| Crystal | Space group | System | Method | Result | expt. |
|---|---|---|---|---|---|
| PdCoSi4 | R-3m | at 10 GPa | r2SCAN meta-GGA | lattice parameter along the a axis 3.797 Å; lattice parameter c 19.18 Å; D_calc 5.777 g cm⁻³; mean distance to the closest neighbouring atom 2.276 Å; average of the 8 shortest interatomic distances from the Pd site 2.424 Å | - |
| ordered Hf₀.₂₅Ti₀.₇₅O₂ | Cm | -1.2% biaxial strain in the (010) plane | DFT (PBEsol) | lattice parameter along the a axis 12.28 Å; lattice constant b 3.834 Å; lattice parameter c 6.554 Å; D_calc 5.068 g cm⁻³; mean distance to the closest neighbouring atom 1.871 Å; minimum distance from Hf to its nearest neighbors 1.974 Å | - |
| SnRu₂Sr₃O₉ | P4/mmm | -1% biaxial strain in the (110) plane | DFT (PBE) | lattice parameter along the a axis 4.014 Å; lattice parameter c 11.95 Å; D_calc 6.274 g cm⁻³; mean distance to the closest neighbouring atom 2.146 Å; minimum distance from Ru to its nearest neighbors 1.940 Å; longest Ru bond length in the first coordination shell 2.007 Å | - |
| In₂S₂Se | Cc | - | DFT (PBEsol) | lattice parameter along the a axis 11.54 Å; lattice constant b 6.692 Å; lattice parameter c 7.036 Å; D_calc 5.379 g cm⁻³; mean distance to the closest neighbouring atom 2.568 Å; β (conventional cell) 122.1 degrees | - |
| TiZrHf₂O₈ | Pmm2 | at 3 GPa | DFT (PBEsol) | lattice parameter along the a axis 3.509 Å; lattice constant b 7.030 Å; lattice parameter c 5.119 Å; D_calc 8.206 g cm⁻³; mean distance to the closest neighbouring atom 1.996 Å; minimum distance from O to its nearest neighbors 1.926 Å | - |
| SnGeS₂Se₂ | - | sheet, -2% uniaxial strain along a shortest lattice vector | r2SCAN meta-GGA | lattice parameter along the a axis 3.562 Å; lattice constant b 6.329 Å; mean distance to the closest neighbouring atom 2.514 Å; thickness between the outermost atoms 3.190 Å; minimum distance from Ge to its nearest neighbors 2.458 Å; longest Ge bond length in the first coordination shell 2.567 Å | - |
| Al₂Ta₃Ti₃C₄ | P3̄m1 | - | DFT (PBEsol) | lattice parameter along the a axis 3.077 Å; lattice parameter c 18.61 Å; D_calc 8.579 g cm⁻³; mean distance to the closest neighbouring atom 2.245 Å; minimum distance from Ta to its nearest neighbors 2.136 Å; longest Ta bond length in the first coordination shell 2.219 Å | - |
| NiSi3P4 | I-42m | +0.75% biaxial strain in the (110) plane | DFT (PBEsol) | lattice parameter along the a axis 5.170 Å; lattice parameter c 10.43 Å; D_calc 3.179 g cm⁻³; mean distance to the closest neighbouring atom 2.196 Å; minimum distance from P to its nearest neighbors 2.148 Å; longest P bond length in the first coordination shell 2.292 Å | unstrained NiSi3P4 (tetragonal famatinite type, I-42m): a = 5.155, c = 10.345 Å (300 K, powder XRD) |